Calculated properties

According to PBE, PtNi2IrGe2Si2 (Pm) has a computed VBM–CBM gap of 0.0 eV. At the PBEsol level, BaAuBi (P6$_3$/mmc) shows a polycrystalline shear modulus in the Voigt-Reuss-Hill approximation of 24.29 GPa, an E$_{VRH}$ of 61.81 GPa, an elastic constant C$_{11}$ of 104.1 GPa, an elastic constant C$_{12}$ of 52.43 GPa, an elastic constant C$_{13}$ of 21.69 GPa and an elastic constant C$_{33}$ of 50.17 GPa. Measurements on unstrained CdAl2S4 (defect chalcopyrite, I-4) find a = 5.564, c = 10.32 Å (298 K). Measurements on unstrained CdAl2S4 (thiogallate, I-4) find a density of 3.06 g/cm³. At the PBEsol level, defect chalcopyrite cadmium aluminum sulfide (I$\bar{4}$) (under biaxial strain of +2% in the (110) plane) shows a lattice constant c of 10.37 angstrom, a density of 3.078 g/cm³, a mean NN distance of 2.307 angstrom, a minimum first-shell distance around Al of 2.271 angstrom, a longest Al bond length in the first coordination shell of 2.283 angstrom and a lattice strain Δd/d$_0$ of the (110) planes of -1.214 %. At the PET-MAD-S 1.6 (machine-learned potential) level, TaNbC$_2$ (P$\bar{6}$m2) shows a polycrystalline shear modulus in the Voigt-Reuss-Hill approximation of 82.79 GPa, an E$_{VRH}$ of 221.5 GPa, an elastic constant C$_{11}$ of 403.1 GPa, an elastic constant C$_{12}$ of 116.5 GPa, an elastic constant C$_{13}$ of 114.8 GPa and an elastic constant C$_{33}$ of 571.4 GPa. According to PBEsol, HfTiN$_2$ (R3m) has a density of electronic states g(E) within roughly 0.2 eV on either side of the Fermi level of 0.383 states/eV per atom, an average Fermi velocity of 4.792 10⁵ m/s, an orientationally averaged unscreened plasma frequency of 4.525 eV, a basal-plane Drude plasma energy ħω_p of 4.539 eV, a Drude plasma energy ħω_p along the c axis of 4.496 eV and an orientationally averaged ρλ figure of merit of 12.72 10⁻¹⁶ Ω m². At the PBE+D3(BJ) level, ZrNBr (Pmmn) (-1.6% biaxial strain in the (001) plane) shows a computed VBM–CBM gap of 2.0 eV. According to PBE, D03 Cu3Al (Fm-3m) has a density of electronic states g(E) within roughly 0.2 eV on either side of the Fermi level of 0.264 states/eV per atom and an average Fermi velocity of 11.71 10⁵ m/s. When unstrained LiBr (Fm-3m) is measured, the band gap is 7.6 eV. At the GW (G0W0 from PBE) level, rock-salt lithium bromide (shear strain of +1.8% between the [001] and [110] directions) shows a computed VBM–CBM gap of 7.1 eV.